First-principles data

Mn2CoGe (P4/mmm, No. 123) (+1.5% biaxial strain in the (001) plane) was studied in hybrid DFT (HSE06) (remark: doubtful: it relaxed to a cell whose proportions differ from the given one's by over 8%), where its net magnetization equals 2.59 μB per atom. Measurements on unstrained Mn2CoGe (F-43m) find a saturation moment per atom of 0.7475 μB (polycrystal, 5 K, SQUID).
Within DFT (PBEsol), MoCo3 (R-3m) is found to have a net magnetization of 0.16 μB per atom.
Within DFT (r2SCAN), TaFe3 (Pm-3m, No. 221) is found to have a net magnetization of 1.21 μB per atom.
BaSrTiRuO6 (F-43m, No. 216) (+4.5% uniaxial strain along [111]) was studied in DFT (r2SCAN), where its net magnetization equals 0.20 μB per atom.
HfMnCoPt (Pmmm, No. 47) was studied in optB86b-vdW, where its net magnetization equals 0.94 μB per atom.
TiIn2AlO6 (R3, No. 146) (+2% biaxial strain in the (0001) plane) was studied in WC, where its net magnetization equals 0.07 μB per atom.
W3FeCo4 (I4/mmm, No. 139) (on the lattice of Cr3FeCo4) was studied in DFT (r2SCAN) (remark: doubtful: this method may have relaxed the cell to another structure than the given one), where its net magnetization equals 0.00 μB per atom.
Within hybrid DFT (HSE06), Mn3CoFe6Ni6 (I4mm, No. 107) (+1.5% uniaxial strain along [001]) is found to have a net magnetization of 2.21 μB per atom.
Within DFT (PBEsol), rutile vanadium(IV) oxide (P42/mnm, No. 136) (+1.5% uniaxial strain along [110], other dimensions held) is found to have a net magnetization of 0.33 μB per atom.
MnCo (P4/mmm) was studied in hybrid DFT (HSE06) (remark: not the ground state; doubtful), where its net magnetization equals 0.81 μB per atom.
Within hybrid DFT (HSE06), GaCoF6 (R-3) (+1.5% uniaxial strain along [0001]) is found to have a net magnetization of 0.50 μB per atom.
Within optPBE-vdW, NpSn3 (Pm-3m, No. 221) is found to have a net magnetization of 0.00 μB per atom.
NdCu2GeP (I4mm) was studied in DFT (r2SCAN), where its net magnetization equals 0.69 μB per atom.
Ba2LaRuO6 (R-3, No. 148) was studied in hybrid DFT (HSE06), where its net magnetization equals 0.30 μB per atom.
Fe3Pd5 (Cmmm, No. 65) (spins alternating (100) planes) was studied in DFT (r2SCAN), where its net magnetization equals 0.00 μB per atom.
PuIn2 (Fd-3m) was studied in hybrid DFT (HSE06), where its net magnetization equals 2.03 μB per atom.
Within hybrid DFT (HSE06), Cr3NbTi2N6 (P3m1, No. 156) (remark: doubtful) is found to have a net magnetization of 0.59 μB per atom.
Within r2SCAN+rVV10, VPt4Se10 (C2/m, No. 12) is found to have a net magnetization of 0.10 μB per atom.
Within DFT (r2SCAN), Zn2MnWO6 (P21/c, No. 14) is found to have a net magnetization of 0.50 μB per atom.
FeCo3Si2 (C2/m) (at 10 GPa) was studied in PBEsol+SOC, where its net magnetization equals 0.58 μB per atom.
Within HISS, HfFe4Al8 (I4/mmm, No. 139) (at 5 GPa) is found to have a net magnetization of 0.66 μB per atom.
Ni5Ag3 (Fmmm, No. 69) (-3.6% uniaxial strain along [100]) was studied in DFT (PBEsol), where its net magnetization equals 0.25 μB per atom.
Ce2GeCl2 (P-3m1, No. 164) (at 4 GPa) was studied in HSE06+D3(BJ), where its net magnetization equals 0.40 μB per atom.
Within DFT (PBEsol), NbRhCo4 (F-43m, No. 216) (spins up-up-down-down) is found to have a net magnetization of 0.00 μB per atom.